Sn2GeTe3 (P-3m1)
functional: GGA-PBEsol
volume per atom: 29 Å³ per atom

W2Ge3C5 (I-4m2)
functional: SCAN
remark: doubtful: it includes the strain energy of another functional's geometry
enthalpy of formation: 0.6 eV per atom

SnWTe8 (P422)
functional: r²SCAN
remark: doubtful: it includes the strain energy of another functional's geometry
enthalpy of formation: 0.1 eV per atom

α-MoO3 (Pnma), +2% uniaxial strain along [100]
functional: rev-vdW-DF2
volume per atom: 13 Å³ per atom
experiment: unstrained MoO3 (Pnma): volume 12.68 Å³/atom (diffraction)

SiGe (P63/mmc)
functional: r²SCAN
remark: doubtful: it includes the strain energy of another functional's geometry
enthalpy of formation: 0.5 eV per atom

Ti2Si3C5 (P3m1), at 4 GPa
functional: GLLB-SC
computed bandgap: 2.3 eV

Co8GeSi7 (Cm)
functional: GGA-PBEsol
electronic DOS in a window of about ±0.4 eV centered on the Fermi energy: 0.564 states/eV per atom
spin polarization around the Fermi energy: -6.17 %
largest single-site spin moment (m_max): 0.170 μ_B

hafnium trisulphide, two-dimensional crystal, using the TiS3 cell parameters
functional: GGA-PBEsol
electron affinity (EA): 5.1 eV